- ordered InTe$_{0.5}$Se$_{0.5}$ in R-3m: r²SCAN unit-cell parameter a 4.284 angstrom, lattice parameter c 20.91 angstrom
- Y2C3N6 in P-1, Rh substituting for Y, 1 in 6: r²SCAN (remark: doubtful: the result may have an error that comes from the set-up or the analysis) average distance from the dopant site to its 7 nearest neighbors 2.247 angstrom
- TiNb in P4/mmm: WC calculated energy gap 0.00 eV
- germanium selenide (GeSe) in Imm2, (010)-oriented surface, 15.8 Å film: r²SCAN calculated energy gap 0.86 eV [observed: bulk GeSe (Pnma): band gap = 1.0 eV (single crystal, optical absorption)]
- MgInAl(100) in P4/nmm, 7.7 Å film: PBEsol γ$_{surf}$ 0.74 J m⁻²
- K2HOCl in P21/m, (100) surface, 12.1 Å film: HSE06 calculated minimum direct energy gap 4.877 eV
- NaLi$_{2}$BiBr$_{6}$ in R3, neutral lithium vacancy (site 2 of 2), 40-atom cell, from the pure elements: vdW-DF3-opt1 (remark: doubtful: it includes the strain energy of another functional's geometry) formation enthalpy 4.02 eV
- L12 TaRh3 in Pm-3m, Sn substituting for Ta, 1 in 8: r2SCAN+SOC energy of substitution 1.31 eV
- SnWO5 in C2, Bi substituting for Sn, 1 in 4: rSCAN total spin moment per cell 0.909 μ_B, max. atomic spin moment m$_{s}$ 0.220 μ_B
- Ti9Zn3C2N in P-3m1: r²SCAN near-Fermi-level density of states (DOS, window half-width ≈ 0.4 eV) 0.600 states/eV per atom, ΔH$_{mix}$ relative to Ti$_{3}$ZnN (Pm-3m) and Ti$_{3}$ZnC (Pm-3m) -2.020 meV/atom
- UPtAl in P-62m: LDA magnetic moment per atom 0.64 μB/atom [observed: saturation moment per atom = 0.46 μB (magnetisation along the easy c axis)]
- LiCrSe$_{2}$ in R-3m: PBEsol electron effective mass 0.80 mₑ
- BaCuBi in P6$_{3}$/mmc, germanium substituting for bismuth, 1 in 8: PBEsol+D3(BJ) (remark: doubtful: it includes the strain energy of another functional's geometry) energy of substitution 0.61 eV
- Cd3Hg2ZnS6 in P3m1, neutral Hg vacancy (site 2 of 2), 48-atom cell, from the pure elements: AM05 (remark: doubtful: it includes the strain energy of another functional's geometry) formation enthalpy 2.43 eV
- Zr$_{3}$Au$_{2}$Zn$_{4}$(001) in C2/m, 21.0 Å film: r2SCAN+SOC (remark: doubtful: it includes the strain energy of another functional's geometry) γ$_{surf}$ 1.45 J m⁻²
- Sc$_{3}$CoZn$_{2}$(110) in P4/mmm, 6.8 Å film: r²SCAN magnetic moment per atom 0.05 μB/atom